First-principles data

Within r²SCAN+U, Ga3CrO6 in I-4m2 is found to have a density of 5.64 g/cm3 and a decomposition energy ΔE_d (compound minus competing phases) of 13 meV atom⁻¹.

CdLiCsGeP4 in #82 was studied in r²SCAN+rVV10, where its mean atomic volume equals 25.8 Å³/atom.

Within r2SCAN, a Ga2GeS(110) slab in #122 is found to have a surface energy σ of 0.65 J m-2.

Ru3TaC in #221 (compare: mixture) was studied in PBEsol, where its electronic band gap from the PBE functional revised for solids (PBEsol) equals 0.00 eV.

In experiments on Sb2O3 (Fd-3m), the optical gap is 4.0 eV (roughly, for indirect transitions, at an unstated temperature, by optical measurements). In experiments on Sb2O3 (Pccn), the optical gap is 3.32 eV (taking the transition as direct, at an unstated temperature, by diffuse reflectance, on a powder). Within HSE06, Sb2O3 (antimony trioxide) in #14 is found to have a calculated minimum direct band gap of 3.79 eV and a calculated SOC-corrected band gap of 3.44 eV.

Sr4In in Pbcm was studied in r2SCAN (remark: the magnetic order is undecided), where its net magnetic moment μ equals 0.20 μ_B/atom.

Within r2SCAN, a β-platinum dioxide(100) slab in #58 is found to have a surface energy σ of 1.99 J m-2.

Within r2SCAN, SrSiN2 in #14 is found to have a bulk modulus B of 110 GPa.

Within r2SCAN, Al3MnZrSc in #186 is found to have a net magnetic moment μ of 0.00 μ_B/atom.

Within r2SCAN, HfBeTe in #164 is found to have a mean atomic volume of 21.0 Å³/atom.

Within r²SCAN+rVV10, CdHfO3·H2O in Amm2 is found to have a mean atomic volume of 11.0 Å³/atom.

Within r²SCAN+D4, WMoO6 in Pmn21 is found to have a calculated energy band gap of 1.68 eV.

Within HSE06, AlInP2 in #26 is found to have a p-type Fermi surface complexity factor calculated with the HSE06 hybrid functional of 1.2, a smallest eigenvalue of the HSE06 hole effective mass tensor of 0.31 mₑ, a maximum effective mass of holes over all directions with the HSE06 hybrid functional of 1.16 mₑ, a HSE06 minimum direct VB1–VB2 splitting near the VBM of 0.06 eV, an assured N_v*K* for holes (HSE06) of 1.2 and an assured m*_DOS,h (HSE06) of 0.67 mₑ.

When ThSiSe (tetragonal, P4/nmm) is measured, the density is 7.99 g/cm³ (X-ray density). Within r2SCAN, ThSiSe in #129 is found to have a density of 7.86 g/cm3, a decomposition energy ΔE_d (compound minus competing phases) of 17 meV atom⁻¹, a crystal binding energy relative to isolated atoms of 5.71 eV atom⁻¹ and an electronic density of states at the Fermi level N(E_F) of 0.16 per eV per atom.

Mg2PdO4 in Imma was studied in DD-RSH-CAM with spin-orbit coupling, where its calculated energy band gap equals 3.87 eV.

Within r2SCAN, the (011) surface of Sr2ScAlO5 in Ima2 (remark: may be polar) is found to have a surface energy σ of 1.45 J m-2.

Within r2SCAN, V3S4 in P1 is found to have a net magnetic moment μ of 0.05 μ_B/atom.

Within HSE06, Ga2ZnCuSi3BN8 in #7 is found to have a formation energy per atom of -0.77 eV atom⁻¹.

Al6Mg3Si2C8 in #14 was studied in HSE06, where its calculated energy band gap equals 2.69 eV.

Within r²SCAN+rVV10, NbHfSc2Ba6O12Br2 in #99 is found to have a shear modulus of 51 GPa and a Young's modulus of 128 GPa.

a K3Cs(11-20) slab in #194 was studied in r2SCAN, where its surface energy σ equals 0.09 J m-2.

Measurements on Mg2GeO4 (phase not stated) find a bulk modulus of 179 GPa. Mg2GeO4 in P4122 was studied in r2SCAN, where its bulk modulus B equals 168 GPa.

BeLa7Ca16Sb8O48 in #1 was studied in r²SCANh (remark: the magnetic order is undecided), where its maximum on-site magnetic moment equals 0.52 μB.

Within r²SCAN+U+rVV10, CuZrO3 (copper zirconate) in #14 is found to have a calculated minimum direct band gap of 1.60 eV.

Within r2SCAN, Sn2Ti6Hf3C6Sb4 in #162 is found to have a formation energy per atom of -0.74 eV atom⁻¹.

NaSr3O3F in I-43m was studied in PBEsol, where its formation energy per atom equals -2.73 eV atom⁻¹.

Within r2SCAN, Ti6Ba4CO13 in #139 is found to have a density of 5.69 g/cm3, a crystal binding energy relative to isolated atoms of 6.51 eV atom⁻¹ and an electronic density of states at the Fermi level N(E_F) of 0.087 per eV per atom.

BiK3O in #11 was studied in r²SCAN+rVV10, where its calculated energy band gap equals 1.05 eV.

InAlTe2 in P63mc was studied in HSE06, where its calculated energy band gap equals 1.74 eV.

NbFeSb (niobium iron antimonide) in #62 was studied in r2SCAN, where its mean atomic volume equals 17.2 Å³/atom.

Experimentally, Au5Ba (P6/mmm) has a volume of 21.23 Å³/atom (diffraction). Au5Ba in #191 (compare: mixture) was studied in LDA, where its V_0 (LDA) equals 20.74 Å³/atom and its LDA-calculated formation enthalpy ΔH_f at 0 K equals -0.452 eV atom⁻¹.

Within the study of doping limits (r²SCAN, against HSE06's band edges), TeO3 (tellurium trioxide) in #137 is found to have a Fermi-level limit for hole doping, measured upward from the top of the valence band of 1.26 eV.